DFT results

rock-salt VN | DFT-r2SCAN | a-axis lattice constant 4.106 Å | theoretical density 6.232 g/cm3 | average nearest-neighbor distance ⟨dNN⟩ 2.053 Å | smallest first-neighbour distance of nitrogen 2.053 Å | d_max from N to its first coordination shell 2.053 Å; vs experiment: a = 4.137 Å (fcc), density = 6.1 g/cm³ (300 K)
Zn5Hg3S5Se3 in P3m1, #156, -0.5% biaxial strain in the (0001) plane | DFT-r2SCAN | a-axis lattice constant 3.971 Å | cell length c 26.80 Å | theoretical density 6.015 g/cm3 | average nearest-neighbor distance ⟨dNN⟩ 2.412 Å | smallest first-neighbour distance of zinc 2.319 Å | d_max from Zn to its first coordination shell 2.450 Å
NiRbO6I in P312, #149, at 3 GPa | DFT-HSE06 | a-axis lattice constant 4.903 Å | cell length c 6.246 Å | theoretical density 4.687 g/cm3 | average nearest-neighbor distance ⟨dNN⟩ 1.958 Å | smallest first-neighbour distance of rubidium 2.782 Å | d_max from Rb to its first coordination shell 2.782 Å
GaZnAgS3 in Cm, #8, +1% biaxial strain in the (001) plane | DFT-HSE06 | a-axis lattice constant 13.12 Å | b 3.860 Å | cell length c 5.628 Å | theoretical density 4.397 g/cm3 | average nearest-neighbor distance ⟨dNN⟩ 2.330 Å | smallest first-neighbour distance of zinc 2.312 Å
Ru7Rh2Ni in P3m1, -1.5% biaxial strain in the (0001) plane | DFT-r2SCAN | a-axis lattice constant 2.656 Å | cell length c 21.32 Å | theoretical density 12.40 g/cm3 | average nearest-neighbor distance ⟨dNN⟩ 2.603 Å | smallest first-neighbour distance of rhodium 2.586 Å | d_max from Rh to its first coordination shell 2.688 Å
AgGe2Te3 in C2/c, +1% biaxial strain in the (010) plane | DFT-r2SCAN | a-axis lattice constant 7.307 Å | b 12.39 Å | cell length c 7.293 Å | theoretical density 6.795 g/cm3 | average nearest-neighbor distance ⟨dNN⟩ 2.905 Å | smallest first-neighbour distance of germanium 2.889 Å
Zn2CdTe3 in P3m1, #156 | DFT-PBEsol | a-axis lattice constant 4.384 Å | cell length c 21.63 Å | theoretical density 5.774 g/cm3 | average nearest-neighbor distance ⟨dNN⟩ 2.666 Å
ZnCdMg2S4 in P3m1, #156, P3m1 order with 20% unlike pairs | DFT-HSE06 | a-axis lattice constant 4.000 Å | cell length c 13.08 Å | theoretical density 3.249 g/cm3 | average nearest-neighbor distance ⟨dNN⟩ 2.426 Å
InGaS3 in P61 | DFT-r2SCAN | a-axis lattice constant 6.769 Å | cell length c 18.06 Å | theoretical density 3.903 g/cm3 | average nearest-neighbor distance ⟨dNN⟩ 2.313 Å; vs experiment: a = 6.6, c = 17.9 Å (hexagonal, single crystal, 100 K, single-crystal X-ray diffraction)
NiCo2Ti3Si3 in Cm, #8, -0.75% biaxial strain in the (001) plane | DFT-r2SCAN | a-axis lattice constant 13.05 Å | b 3.783 Å | cell length c 5.721 Å | theoretical density 5.237 g/cm3 | average nearest-neighbor distance ⟨dNN⟩ 2.350 Å | smallest first-neighbour distance of cobalt 2.310 Å
HfSrBaS4 in Cmmm, #65, -0.5% biaxial strain in the (001) plane | DFT-HSE06 | a-axis lattice constant 6.931 Å | b 15.33 Å | cell length c 6.996 Å | theoretical density 4.751 g/cm3 | average nearest-neighbor distance ⟨dNN⟩ 2.625 Å | smallest first-neighbour distance of sulfur 2.459 Å
K2InH5 in P4/mmm | DFT-PBEsol | a-axis lattice constant 5.945 Å | cell length c 3.891 Å | theoretical density 2.392 g/cm3 | average nearest-neighbor distance ⟨dNN⟩ 2.165 Å